DFT results

WGeSi in I4mm, (100) surface plane, film 8.1 angstroms in thickness; LDA; density of states within about 0.2 eV of the Fermi energy: 0.554 states/eV per atom
FePt in R-3m; SevenNet-l3i5 (machine-learned potential); average volume per atom: 14 Å³/atom; vs observed: FePt (P4/mmm): volume = 13.70 Å³/atom (diffraction)
Cd2MgS3 in P3m1, (11-20) surface, 6.1 Å film; PBEsol; calculated min. direct gap: 2.149 eV
CdCr2S4 in I41/amd; BLYP; calculated width of the largest electronic gap close to E_F: 0.204 eV; calculated electronic gap between occupied and empty levels: 0.204 eV; vs observed: CdCr2S4 (spinel, Fd-3m): optical gap = 1.57 eV (optical measurements)
Ta₂HfC₃ in P3̄m1, (101̄0) surface plane, film 8.3 angstroms in thickness; PBEsol; E_vac − E_F: 4.5 eV
WNb in Cmme, (010) surface plane, film 6.9 angstroms in thickness; LDA (remark: doubtful: it includes the strain energy of another functional's geometry); E_surf: 3.2 J/m2
SiGe in Iba2, (100) surface plane, 13.5 Å thick hydrogen-passivated film; PET-OMat-S (machine-learned potential); surface energy referenced to the bulk and molecular H₂: 0.127 J/m2
Ti6MoWC2N2 in C2; PBE; ΔH_f: -0.8 eV/atom
Si3GeO8 in C2, neutral Si vacancy (site 1 of 2), 24-atom cell; r2SCAN (remark: doubtful); greatest distance moved by any host atom: 0.927 Å
InLiTe₂ in P4/mmm, neutral tellurium vacancy defect (v_Te) (next to 2 In and 4 Li), 32-site supercell; PBE (remark: doubtful); density of states within about 0.4 eV of the Fermi energy: 0.365 states/eV per atom
PdLi in P6̄m2, (112̄0) surface plane, film 9.6 angstroms in thickness; PBE (remark: doubtful); density of states within about 0.2 eV of the Fermi energy: 0.391 states/eV per atom
ferroelectric NbLiO₃, (112̄0) surface plane, film 5.1 angstroms in thickness; PBE (remark: doubtful: it includes the strain energy of another functional's geometry); E_surf: 0.9 J/m2